Crystal; Symmetry; System; Theory; Remark; Result; experiment
TiP-type ZrAs; P63/mmc; +3.6% shear strain between [11-20] and [0001]; HSE06; -; computed energy gap 0.00 eV; unstrained ZrAs (P63/mmc): band gap = 0 eV (metallic, no gap)
SrZnOTe; P63mc; -; AM05; without LO-TO splitting; maximum zone-center phonon frequency (no LO-TO splitting) 564 cm-1; -
L12 Mn3Ge; Pm-3m; -2% isotropic strain within the (001) plane; r2SCAN; -; min. optical phonon freq. at Γ (imag. as negative) 180.1 cm-1; -
Al3As2Sb; Pmn21; -; PBEsol; -; K_0 65 GPa; -
V5Mo; P-3m1; +2.4% isotropic strain within the (0001) plane; HSE06; -; computed energy gap 0.00 eV; -
CsBr2; C2/m; -; HSE06; -; computed minimum vertical band gap 2.772 eV; -
SrAuH3; R3m; -; PBEsol; -; "min. optical phonon freq. at Γ (imag. as negative) 44.30 cm-1; ε_∞ (isotropic average) 6.794; long-wavelength refractive index n_∞ averaged over polarisation directions 2.607; optical anisotropy Δn (n_e − n_o) -0.240"; -
ordered K0.5Rb0.5O; Imm2; -; HSE06; -; computed energy gap 3.54 eV; -